We ran GFN1-xTB (tight binding) on Si2GeSn in Pmm2 (+4.5% shear strain between [100] and [001]) (remark: without LO-TO splitting) and found that its ω_max(Γ) is 459 cm⁻¹.
We ran SevenNet-l3i5 (machine-learned potential) on TaMoRu3Co3 in Pm (remark: without LO-TO splitting) and found that its ω_max(Γ) is 240 cm⁻¹.
When CdS (cadmium sulfide) in P63mc (at the lattice parameters of CdSe) is calculated with LDA (remark: without LO-TO splitting), the ω_max(Γ) is 253 cm⁻¹. Measurements on CdS (F-43m) find a highest zone-centre phonon of 246 cm⁻¹ (film, 4.1 nm, 100 K, in situ resonant Raman).
We ran PBEsol on TiGe in F-43m (remark: without LO-TO splitting) and found that its ω_max(Γ) is 252 cm⁻¹.
We ran PET-OMAD-S (machine-learned potential) on Al3P2As in P3m1 (remark: without LO-TO splitting) and found that its ω_max(Γ) is 429 cm⁻¹.
When CdSc2S4 in I-4 is calculated with PET-MAD-S 1.6 (machine-learned potential) (remark: without LO-TO splitting), the ω_max(Γ) is 348 cm⁻¹.
When Mg2HgSeTe2 in I-4m2 (+2.4% equibiaxial strain in (001)) is calculated with PET-MAD-S 1.6 (machine-learned potential) (remark: without LO-TO splitting), the ω_max(Γ) is 274 cm⁻¹.
When WSTe in P-6m2 is calculated with PBE+D3(BJ) (remark: without LO-TO splitting), the ω_max(Γ) is 403 cm⁻¹.